Compound; Space group; Theory; Energy of formation [eV/atom]; lab value
RbScP2O7; R3m; r²SCAN; -2.8; -
TaPtSi; Pnma; r²SCAN; -0.8; -
TiAl4C4; I4/m; r²SCAN; -0.1; -
Pb3Ga4O6(PO4)2; P321; r²SCAN; -2.0; -
Be; Pm-3n; r²SCAN; 0.1; -
BiCO2I3; R32; r2SCAN+rVV10; -0.7; -
CsIF; I4/mmm; r²SCAN; -1.9; -
Li3SbBr6; C2/m; r2SCAN+rVV10; -1.3; -
CuCrO2; R-3m; r2SCAN+U; -1.7; formation enthalpy = -670.8 kJ/mol (delafossite 3R, powder, 298 K, third-law analysis of literature emf data with measured heat capacity)
La2MgZrO6; P21/m; r²SCAN; -3.6; -
Ba2Ge; Pnma; r2SCAN+rVV10; -0.7; -
TaO2I2; I4/mmm; GGA-PBE; -1.5; -
La3Ir4Ge16; I4/mmm; r²SCAN; -0.4; -
fresnoite-type Na2VO(P2O7); -; r2SCAN+U; -2.5; -
BaSnN2; P6_3/mmc; r²SCAN; -0.2; -
LaPt3; Pm-3m; r²SCAN; -0.9; -